Computed values

Compound; Symmetry; System; Theory; Remark; Bulk elastic modulus [GPa]; experiment
cubic perovskite yttrium orthoaluminate; -; -; DFT-PBEsol; -; 216; YAlO3 (GdFeO3-type perovskite, Pnma): bulk modulus 192 GPa (isothermal, from high-pressure compression)
In3As2Sb; I-4m2; -; PET-MAD-S 1.6 (machine-learned potential); -; 51; -
half-Heusler yttrium platinum bismuthide; -; -; DFT-PBEsol; -; 98; -
HfZrAl₃C₄; P6̄m2; -; PET-OMat-S (machine-learned potential); -; 189; -
RuO2; Pa-3; -; DFT-PBEsol; -; 314; bulk modulus 399 GPa (cubic Pa-3)
PbMgSSe; R3m; -; SevenNet-l3i5 (machine-learned potential); -; 53; -
In₅Ga₃N₈; Cmm2; -; PET-MAD-S 1.6 (machine-learned potential); -; 155; -
copper gallium oxide; R3m; -; MACE-MPA-0 (machine-learned potential); -; 96; CuGaO2 (delafossite, R-3m): bulk modulus 202 GPa (powder)
half-Heusler TaFeSb; F-43m; -; WC; -; 192; -
GeSi₂; I4̄m2; -; DFT-r2SCAN; -; 88; -
ScGaN₂; P3m1; -; DFT-PBE; -; 146; -
Mg₄H₇F; Amm2; -; DFT-PBEsol; -; 56; -
ScInAl2N4; I-4; -; PET-OMAD-S (machine-learned potential); -; 164; -
Na2TaNbO6; R3; -; DFT-PBE; -; 113; -
IrPd₂NiGe₄; Pm; -; MACE-MPA-0 (machine-learned potential); -; 131; -
WAsBi; Pmn2₁; -; PET-OMAD-S (machine-learned potential); -; 110; -
Ta₂W₂MoN₅; P3m1; -; PET-MAD-S 1.6 (machine-learned potential); -; 288; -
magnesium germanium nitride; P3m1; -; DFT-r2SCAN; -; 144; -
alumina; R3̄; -; DFT-PBEsol; -; 197; Al2O3 (phase not stated): bulk modulus 252 GPa (300 K)
RuRhAl₂; Pm; -; SevenNet-l3i5 (machine-learned potential); -; 197; -
Ca₃AsBr₃; Pm3̄m; -; DFT-PBEsol; -; 38; -
NbP; I41md; -; DFT-PBE; -; 188; bulk modulus 207 GPa (synchrotron XRD in a diamond anvil cell)
ZrIr₄In; F4̄3m; -; PET-OMat-S (machine-learned potential); -; 221; -
rock-salt hafnium carbide; -; -; DFT (LDA); -; 268; bulk modulus 241 GPa (298 K)
Sc₃Y₂N₅; I4/mmm; -; DFT-PBEsol; -; 188; -
In₂GaAlO₆; R3; -; MACE-MPA-0 (machine-learned potential); -; 180; -
Fe₂CoNi₅; P4/mmm; -; PET-OMat-S (machine-learned potential); -; 178; -
ScIn₂GaO₆; R3; -; DFT-PBE; -; 162; -
tantalum diselenide; P6₃/mmc; -; optB88-vdW; -; 45; TaSe2 (phase not stated): bulk modulus 44 GPa
GeNbCSn; Pmm2; -; PET-OMat-S (machine-learned potential); doubtful: it relaxed to a cell whose proportions differ from the given one's by over 8%; 79; -
CuCd5O6; P31m; -; MACE-MPA-0 (machine-learned potential); -; 95; -
MnSe; Fm-3m; at 3 GPa; DFT-PBEsol; -; 67; -